Q: What does DFT (r2SCAN) give for monoclinic TaNbSi3As in Cm (using the TaNbAsP3 cell parameters)?
A: The calculated band gap is 0.00 eV.

Q: What does hybrid DFT (HSE06) give for orthorhombic InCl in Cmcm ((001) plane strained biaxially by +1.5%)?
A: The calculated band gap is 1.75 eV.

Q: What does hybrid DFT (HSE06) give for Rb3KSe2 in P-4m2?
A: The calculated band gap is 2.68 eV.

Task: estimate the evGW0@r²SCAN result for Cd2Si2P3As in C2.
Answer: calculated band gap 1.87 eV

Q: What does r²SCAN+D3(BJ)-ATM give for monoclinic Rb3Bi3Te2SSe3 in Cm?
A: The calculated band gap is 1.35 eV.

Q: What does DFT-LDA give for trigonal ordered Mg0.5Zn0.5O in P-3m1 (external pressure of 20 GPa)?
A: The calculated band gap is 2.45 eV.
In experiments on Mg0.5Zn0.5O (alloy), the band gap is 4.5 eV (film, metastable solid solution).

Q: What does mBEEF give for monoclinic Be2Ge2P3As in C2?
A: The calculated band gap is 1.28 eV.

Q: What does hybrid DFT (HSE06) give for Ag2RbPS4 in I-42m?
A: The calculated band gap is 2.32 eV.

Task: estimate the HISS result for monoclinic Ca4Se2BrCl3 in Cm.
Answer: calculated band gap 4.81 eV

Task: estimate the DFT-LDA result for cubic Si4C3Ge in P-43m ((001) plane strained biaxially by -1.5%).
Answer: calculated band gap 0.00 eV

Task: estimate the DD-r²SCANH result for orthorhombic SnO in Pmn21 (+2% biaxial strain parallel to (001), zero out-of-plane strain).
Answer: calculated band gap 2.71 eV
As measured, unstrained SnO (P4/nmm) has a band gap of 0.7 eV.

Task: estimate the hybrid DFT (HSE06) result for cubic SrCaMgGa in F-43m.
Answer: calculated band gap 0.00 eV

Task: estimate the vdW-DF2 result for trigonal Ca2In2S5 in P-3m1.
Answer: calculated band gap 0.33 eV

Task: estimate the B3PW91 result for trigonal Al3PAsSb in P3m1 (+2.4% biaxial strain parallel to (11-20), zero out-of-plane strain).
Answer: calculated band gap 1.45 eV

Task: estimate the DD-r²SCANH result for SrCaBi2F10 in C2.
Answer: calculated band gap 7.93 eV

Q: What does hybrid DFT (HSE06) give for tetragonal NbCoGa2 in P4/mmm (-3% [100] uniaxial strain)?
A: The calculated band gap is 0.00 eV.

Task: estimate the optB88-vdW result for tetragonal YbLuCo4 in I-4m2 (remark: 4f levels left out).
Answer: calculated band gap 0.00 eV

Q: What does hybrid DFT (HSE06) give for rhombohedral SrMg2As2O8 in R-3?
A: The calculated band gap is 5.53 eV.

Q: What does rVV10 give for tetragonal GaAl2N3 in P4/nmm?
A: The calculated band gap is 2.27 eV.
Measurements on GaAl2N3 (alloy, P63mc) find a band gap of 4.87 eV (film, optical transmittance and reflectance).

Task: estimate the DFT (r2SCAN) result for tetragonal Mn3Pt2 in P4/mmm (+2% [100] uniaxial strain) (remark: not the ground state).
Answer: calculated band gap 0.00 eV

Q: What does DFT (PBEsol) give for rhombohedral BaCu4As2 in R-3m?
A: The calculated band gap is 0.00 eV.

Q: What does MGGAC give for orthorhombic RuB2 in Pmmn ((010) plane strained biaxially by +0.5%)?
A: The calculated band gap is 0.00 eV.
As measured, unstrained RuB2 (Pmmn) has a band gap of 0 eV (a metal, no gap).

Task: estimate the DFT (PBEsol) result for orthorhombic LaLu3Se4F4 in Imm2.
Answer: calculated band gap 1.77 eV

Q: What does RS-DDH give for cubic Ba2HfPtO6 in Fm-3m?
A: The calculated band gap is 3.59 eV.